DFT results

Mn2Co3NiAu2N (Fmm2) | SevenNet-l3i5 (machine-learned potential) | atomic volume: 12.5 Å³/atom
LuO2 (C2/m) | HSE06 | shortest interatomic distance d_min: 1.443 Å
Co3Si (P63/mmc), substitutional Li impurity at the Co site, 1 in 18 | HSE06 | mean density of states in a window of roughly ±0.4 eV centred on E_F: 0.373 states/eV per atom
Ba3SrAu4Sn2 (C2) | r2SCAN | mean density of states in a window of roughly ±0.4 eV centred on E_F: 0.344 states/eV per atom | ΔH_mix relative to Ba2Au2Sn (Immm) and Sr2Au2Sn (Immm): 6.254 meV per atom
K2AgVSe4 (Fddd), (100) surface, 7.3 Å film | PBEsol | maximum spin magnetic moment on a single atom: 1.958 μ_B
gamma-copper(II) molybdate (P-1) | LDA | maximum spin magnetic moment on a single atom: 0.580 μ_B
TiCo2Al2, (100) film, about 11 Å thick, with Ru for the outermost Al | EV93 (remark: doubtful) | work function Φ: 3.79 eV
NaTaN2 (I-42d), (110) surface, 7.5 Å film | r2SCAN+D3(BJ)-ATM | E_vac − E_VBM: 3.94 eV
FeCoSn4 (I422), neutral Sn-on-Fe antisite, 24-atom cell | vdW-DF-cx | mean density of states in a window of roughly ±0.4 eV centred on E_F: 0.751 states/eV per atom | spin polarization near E_F: -22.28 % | maximum spin magnetic moment on a single atom: 1.913 μ_B
SrCa4O5(010) slab (C2/m), 5.1 Å film | HISS | theoretical minimum vertical band gap: 3.074 eV
Y6PdNi (Pmc21), substitutional Sc impurity at the Y site (site 2 of 4), 1 in 24 | vdW-DF2 (remark: doubtful: it includes the strain energy of another functional's geometry) | substitution energy E_sub: 0.18 eV
BaCoSO (P21/m) | BEEF-vdW | maximum spin magnetic moment on a single atom: 2.135 μ_B; vs measured: BaCoSO (orthorhombic, BaZnSO type, Cmcm): ordered moment = 3.017 μB (single crystal, for Co, 100 K, neutron Laue diffraction refinement)
MgAl11N8As4 (P3m1), middle pair | r2SCAN+D3(BJ)-ATM | mean density of states in a window of roughly ±0.4 eV centred on E_F: 0.080 states/eV per atom | pair interaction energy (negative = attractive): 0.836 eV
ZnSnO3 (Pnc2) | HSE06 | ΔE_f: -1.52 eV atom⁻¹
Y6Rh5Ga (Immm), (001) surface, 21.7 Å film | vdW-DF-C09 (remark: doubtful: it includes the strain energy of another functional's geometry) | E_surf: 1.61 J m⁻²
HgGa4As4S (Cm), neutral missing Ga atom (site 3 of 4), 30-atom cell | r2SCAN | average outward breathing displacement of the defect's nearest neighbours: -0.209 Å | largest atomic shift in the host crystal: 0.255 Å
V2MoRu (P4/mmm), substitutional Ag impurity at the Ru site, 1 in 8 | HSE06 | mean density of states in a window of roughly ±0.4 eV centred on E_F: 0.391 states/eV per atom
Pb2HgF6 (Immm) | PET-MAD-S 1.6 (machine-learned potential) (remark: without LO-TO splitting) | highest-frequency Γ mode without LO–TO splitting: 331 1/cm
Sc7Ge2Te2(010) slab (Imm2), 13.7 Å film | r2SCAN+rVV10 | mean density of states in a window of roughly ±0.2 eV centred on E_F: 0.985 states/eV per atom
Ni5Ga6(001) slab (Immm), 17.8 Å film | GAM | mean density of states in a window of roughly ±0.2 eV centred on E_F: 0.437 states/eV per atom
Pb7S6Se (R-3), neutral Se-on-S antisite, 28-atom cell | HSE06 | theoretical largest spacing between adjacent energy levels near the Fermi level: 0.853 eV | theoretical gap between the highest occupied and lowest unoccupied levels: 0.853 eV
Ti5In6(001) slab (Immm), 13.2 Å film | PBEsol | E_surf: 1.48 J m⁻²
Ti3AuAl2(110) slab (P4/mmm), 8.0 Å film | PBEsol | work function Φ: 4.16 eV
Ba2ZnSn(110) slab (Fm-3m), 11.6 Å film | MACE-MPA-0+D3(BJ) (machine-learned potential) | E_surf: 0.54 J m⁻²